Calculated properties

compound, space group, case, experimental value, method, remark, result
NiMn2Se4, Fd-3m, -0.75% uniaxial strain along [001], -, PBE, doubtful, ρ 5.940 g/cm3; mean NN distance 2.372 Å; shortest bond length from Mn to its first coordination sphere 2.510 Å; longest Mn–X distance (X = first-shell neighbor) 2.518 Å; mean transverse normal strain 0.196 %
beta-lithium gallium oxide, -, -, "density = 4.175 g/cm³ (orthorhombic), a = 5.395, b = 6.367, c = 5.005 Å (diffraction, on the paper's own axes)", LDA, -, ρ 4.400 g/cm3; mean NN distance 1.852 Å; unit cell dimension a 5.325 Å; lattice parameter b 6.249 Å; c 4.930 Å; smallest separation between any gallium atom and another atom 1.827 Å